| formula | symmetry | case | observed | functional | remark | result |
|---|---|---|---|---|---|---|
| ZrTe | P-6m2 | (11-20) face | - | r2SCAN+rVV10 | - | surface energy γ 1.34 J m-2 |
| Sn$_{2}$O$_{3}$ | P4$_{2}$/m | - | - | r2SCAN | - | D$_{calc}$ 6.24 g cm⁻³; formation energy with respect to competing phases 60 meV atom⁻¹; cohesive energy per atom 4.63 eV per atom |
| LuNiC2 | Amm2 | - | - | r2SCAN+rVV10 | - | formation energy from the elements -0.44 eV per atom |
| MoB$_{2}$P$_{4}$ | P6$_{3}$/mmc | (20-21) face | - | r2SCAN | - | surface energy γ 1.74 J m-2 |
| Ca$_{3}$OsC | Pmmm | - | - | r2SCAN+rVV10 | - | formation energy from the elements 0.06 eV per atom |
| ZrN metal gate on 1.8 nm of HfO$_{2}$ over 0.7 nm of SiO$_{2}$ with 1 titanium atom(s) in the capping plane and with 3 oxygen-plane and 4 contact-plane sites vacant | - | - | - | drift-diffusion with the PBEsol/HSE06 barrier | - | gate threshold voltage -0.0232 V; channel carrier density n$_{s}$ 11.5 10¹²/cm² |
| rocksalt ZrC | - | - | density = 6.56 g/cm³ (cubic, theoretical density), cohesive energy = 7.875 eV per atom (NaCl type) | r2SCAN | - | D$_{calc}$ 6.56 g cm⁻³; formation energy with respect to competing phases -65 meV atom⁻¹; cohesive energy per atom 7.65 eV per atom; density of states at the Fermi level 0.13 per eV per atom |
| Ag$_{3}$PS$_{4}$ | Pmn2$_{1}$ | - | volume = 21.32 Å³/atom (diffraction) | r2SCAN | - | mean atomic volume 21.5 Å^3/atom |
| CuScO$_{2}$ grown in a hydrogen ambient (10^−1 bar, 1100 °C, anion share 0.5, Cu share 1) with Ca at a doping level of 10^19.4 cm⁻³ and given a post-growth anneal at 400 °C | - | - | - | HSE06 defect energies in mass-action equilibrium | hydrogen from H2 or its compound with the anion, whichever gives it the lower chemical potential; in holes, at the solubility limit | log₁₀(doping limit/cm⁻³) 19.06 |
| Tl$_{2}$CaF$_{4}$ | I4/mmm | (001) face | - | r2SCAN+rVV10 | - | surface energy γ 0.15 J m-2 |
| KAg$_{2}$Si$_{2}$ | I4/mmm | - | - | PBE | - | D$_{calc}$ 4.85 g cm⁻³; formation energy with respect to competing phases 105 meV atom⁻¹; cohesive energy per atom 2.93 eV per atom; density of states at the Fermi level 0.37 per eV per atom |
| Sb in +1% strained Si(001) in the presence of H (Δμ = −0.04 eV) | - | - | - | r2SCAN | - | surface energy γ 0.301 J m-2; mean value of the surface stress 0.250 N/m; distance to the nearest phase boundary 0.14 eV; energy of the segregated relative to the unsegregated state -1.09 eV |
| Mg$_{3}$As$_{2}$ | R32 | - | Mg3As2 (Pn-3m): volume = 22.70 Å³/atom (diffraction) | r2SCAN | - | mean atomic volume 23.6 Å^3/atom |
| GaAs:Be ([Be] = 10^19.12 cm⁻³, growth temperature 1000 °C, anion share 0.38) | - | - | - | HSE (33% exact exchange) defect energies in mass action | - | log10 of the p-type carrier density in 1/cm³ 19.12; base-10 logarithm of the compensating charge per cubic centimeter 14.02 |
| NbO(AsO$_{4}$) | C2 | (100) face | - | r2SCAN+rVV10 | - | VBM depth below vacuum (semi-local functional) 9.09 eV; E$_{vac}$ − E$_{CBM}$ (semilocal DFT) 5.55 eV |
| orthorhombic WP$_{2}$ | - | - | - | r2SCAN | - | net magnetic moment μ 0.00 Bohr magnetons per atom |